Computed values

According to HSE06@PBE, InGaTe2 [No. 187] has a calculated Eg of 0.74 eV.
At the HSEsol level, Co4GeSi3 [No. 146] (+0.75% isotropic strain within the (0001) plane) shows a calculated Eg of 0.00 eV.
According to GW (G0W0 from LDA), HfSSe [P3m1] has a calculated Eg of 1.11 eV.
At the BLYP level, Li2TaNbO6 [No. 146] (+2% isotropic strain within the (0001) plane) shows a calculated Eg of 3.51 eV.
According to PBE, Fe5Co4Pt2Ni3 [No. 99] (ε_[001] = -3%, uniaxial) has a calculated Eg of 0.00 eV.
According to PW91, AuCu3Sn4 [No. 10] (+1% isotropic strain within the (001) plane) has a calculated Eg of 0.00 eV.
According to WC, CoPd [No. 166] has a calculated Eg of 0.00 eV. Experiment gives Pd0.5Co0.5 (alloy) a band gap of 0 eV (metallic, no gap).
At the PBEsol level, NbW6MoPt4 [No. 6] (+2% (010) biaxial strain, out-of-plane dimension fixed) shows a calculated Eg of 0.00 eV.
According to HSE06, AlN has a calculated Eg of 5.55 eV. Measurements on it find a band gap of 6.0 eV (wurtzite, 300 K).
According to PBE, ZrTiO4 [Pmn21] (+1% uniaxial strain along [100]) has a calculated Eg of 3.27 eV. In the lab, unstrained ZrTiO4 (alloy, Pbcn) shows a band gap of 3.65 eV (diffuse reflectance at room temperature).
According to GW (G0W0 from PBE), wurtzite AlSb (ε_[0001] = -1.5%, uniaxial) has a calculated Eg of 1.41 eV. Experiment gives unstrained AlSb (zincblende, F-43m) a band gap of 1.63 eV.
According to revPBE, HfS2 [No. 29] has a calculated Eg of 1.08 eV. As measured, HfS2 (P-3m1) has a band gap of 1.96 eV (indirect).
At the HSE06 level, an isolated sheet of GeBiSbTe4 shows a calculated Eg of 1.23 eV.
At the HSE06@PBE level, CdAl2Se2Te2 [C2] (+1.5% biaxial strain in the (001) plane) shows a calculated Eg of 2.29 eV.
At the PBEsol level, La2CoSnO6 [No. 123] (at a pressure of 6 GPa) shows a calculated Eg of 0.00 eV.
According to HSE06, ScIn3N4 [No. 221] (-1.5% isotropic strain within the (001) plane) has a calculated Eg of 1.31 eV.
According to PBEsol, CdZnO2 [Cmmm] has a calculated Eg of 0.00 eV.
According to PBEsol, In5As2Sb3 [No. 160] (at a pressure of 0.5 GPa) has a calculated Eg of 0.00 eV. In experiments on InAs0.4Sb0.6 (alloy, F-43m) at ambient pressure, the optical gap is 0.1 eV (298 K, approximate composition of gap minimum; may be raised by Moss-Burstein shift, optical absorption).
According to PBE0, NaMn7O7F [No. 156] (ε_[0001] = +1.6%, uniaxial) (remark: not the ground state) has a calculated Eg of 0.79 eV.
At the r²SCANh level, MgHg3Se4 [No. 6] (using the MgHg3S4 cell parameters) shows a calculated Eg of 1.03 eV.
According to RPBE, VWCAs [No. 160] has a calculated Eg of 0.00 eV.
At the GFN1-xTB (tight binding) level, SiGe11 [P3m1] (+1.5% uniaxial strain along [11-20]) shows a calculated Eg of 0.00 eV.
At the GW (G0W0 from PBE) level, Cu2AlGaO4 [No. 164] shows a calculated Eg of 2.31 eV. In the lab, CuAl0.5Ga0.5O2 (alloy, R-3m) shows a band gap of 2.84 eV (optical absorption).
At the LDA (VWN) level, MgZnSe2 [P3m1] (-1.6% biaxial strain in the (0001) plane) shows a calculated Eg of 1.50 eV.